Simulation summary

Hf2TaWC4 (I4/mmm) was studied in TPSS, where its DOS within ~0.2 eV of E_F equals 0.279 states/eV per atom.

Experimentally, unstrained Fe3Ge (Pm-3m) has an ordered moment of 2.2 μB (for Fe, by magnetisation measurements). L12 Fe3Ge (-2% uniaxial strain along [111]) was studied in PBEsol, where its DOS within ~0.2 eV of E_F equals 0.787 states/eV per atom, its Fermi velocity averaged over the Fermi surface equals 2.304 10⁵ m/s, its spin polarization near the Fermi level equals -62.62 %, its largest on-site spin moment equals 2.127 Bohr magnetons, its energy relative to the unstrained structure equals 4.396 meV atom⁻¹ and its uniaxial tensile stress (negative in compression) equals -6.137 GPa.

RuIr (P4/nmm) was studied in PBEsol+SOC, where its DOS within ~0.2 eV of E_F equals 0.907 states/eV per atom and its Fermi velocity averaged over the Fermi surface equals 6.035 10⁵ m/s.

Within PBEsol, HfIrSn (F-43m) is found to have a DOS within ~0.2 eV of E_F of 1.318 states/eV per atom, a Fermi velocity averaged over the Fermi surface of 2.618 10⁵ m/s, a Hill-averaged shear modulus G_H of 47.44 GPa, an E_VRH of 129.4 GPa, an elastic tensor component C11 of 232.3 GPa and an elastic tensor component C12 of 122.0 GPa.

Within r2SCAN, TiAuZn2 (Fm-3m) is found to have a DOS within ~0.2 eV of E_F of 0.720 states/eV per atom, a Fermi velocity averaged over the Fermi surface of 2.858 10⁵ m/s, a Drude ħω_p (rms average over x, y and z) of 3.797 eV and a ρ × λ (directional average) of 12.10 10⁻¹⁶ Ω m².

CoNi5 (P4/mmm) was studied in r2SCAN-L, where its DOS within ~0.2 eV of E_F equals 1.250 states/eV per atom, its spin polarization near the Fermi level equals -75.43 % and its largest on-site spin moment equals 1.768 Bohr magnetons.

L12 Pt3Ag (Pm-3m) (+1% uniaxial strain along [110]) was studied in r2SCAN (remark: doubtful), where its DOS within ~0.2 eV of E_F equals 0.884 states/eV per atom.

Within GFN1-xTB (tight binding), ZrPt2SSe5 (P3m1) (+1.5% uniaxial strain along [0001]) (remark: doubtful: it relaxed to a cell whose proportions differ from the given one's by over 8%) is found to have a DOS within ~0.2 eV of E_F of 0.710 states/eV per atom, an energy relative to the unstrained structure of 0.652 meV atom⁻¹ and a uniaxial tensile stress (negative in compression) of 0.853 GPa.

PdAg5 (Cmmm) (+0.8% biaxial strain in the (100) plane) was studied in PBEsol, where its DOS within ~0.2 eV of E_F equals 0.275 states/eV per atom, its energy relative to the unstrained structure equals 0.657 meV atom⁻¹ and its average in-plane stress (σ_xx + σ_yy)/2 (tensile > 0) equals 0.839 GPa.

Sc2AuGa3 (P3m1) was studied in HISS, where its DOS within ~0.2 eV of E_F equals 0.170 states/eV per atom.

Within r2SCAN, Au2AgSn2 (P3m1) (on the lattice of Pd2AgSn2) is found to have a DOS within ~0.2 eV of E_F of 0.352 states/eV per atom, a Drude ħω_p (rms average over x, y and z) of 6.703 eV, an ab-plane unscreened plasma frequency of 7.149 eV, a free-carrier plasma energy in the c direction of 5.708 eV, a ρ × λ (directional average) of 11.85 10⁻¹⁶ Ω m² and a resistivity–mean free path product in the basal plane of 10.72 10⁻¹⁶ Ω m².

Within r2SCAN, MgZrAuZn (F-43m) (on the lattice of MgZrAuAg) is found to have a DOS within ~0.2 eV of E_F of 0.402 states/eV per atom and a Fermi velocity averaged over the Fermi surface of 5.898 10⁵ m/s.